rock-salt AgCl (Fm-3m): theory against experiment

### Electronic dielectric constant
| source | value | notes |
|---|---|---|
| lab | 4 | - |
| lab | 4.01 | NaCl type |
| lab | 3.92 | 298 K |
| revPBE | 4.65 | calculated |
| r2SCAN | 4.52 | calculated |
| r2SCAN+D3(BJ) | 4.594 | calculated |
| LDA | 5.859 | calculated |
| PBE+D3 | 5.16 | calculated |
| PBE | 4.98 | calculated |
| RPBE | 4.53 | calculated |
| HSE06+D3 | 4.27 | calculated |
| r2SCAN shifted to the HSE06 gap | 4.28 | calculated |
| PBE0 | 4.06 | calculated |
| r2SCAN+D3 | 4.59 | calculated |
| HSE06 | 4.09 | calculated |
| PBEsol | 5.474 | calculated |
| HSEsol | 4.4 | calculated |

### Thermal expansion at 300 K
| source | value | notes |
|---|---|---|
| lab | 30.1 10⁻⁶/K | 300 K |
| lab | 30.01 10⁻⁶/K | 298 K |
| lab | 30 10⁻⁶/K | 293 to 333 K |
| PBEsol | 27.17 10⁻⁶/K | calculated |
| r2SCAN | 26.7 10⁻⁶/K | calculated |
| LDA | 20.49 10⁻⁶/K | calculated |

### Shear modulus
| source | value | notes |
|---|---|---|
| lab | 7.1 GPa | - |
| lab | 8.1 GPa | rocksalt |
| lab | 7.94 GPa | rock salt, 295 K, Hill average of single-crystal elastic constants, ultrasonic pulse |
| lab | 8.03 GPa | isotropic average of measured elastic constants |
| HSE06 | 8.2 GPa | calculated |
| HSE06+D3 | 9.55 GPa | calculated |
| r2SCAN+D3 | 8.6 GPa | calculated |
| PBE | 6.88 GPa | calculated |
| r2SCAN+rVV10 | 8 GPa | calculated |
| MS2 | 6.81 GPa | calculated |
| PBEsol | 7.78 GPa | calculated |
| r2SCAN | 8.11 GPa | calculated |
| LDA | 8.84 GPa | calculated |
| GFN1-xTB (tight binding) | 8.88 GPa | calculated |
| AM05 | 7.29 GPa | calculated |
| PET-OMat-S (machine-learned potential) | 7.82 GPa | calculated |
| PET-OMAD-S (machine-learned potential) | 7.98 GPa | calculated |
| PBE0 | 8.36 GPa | calculated |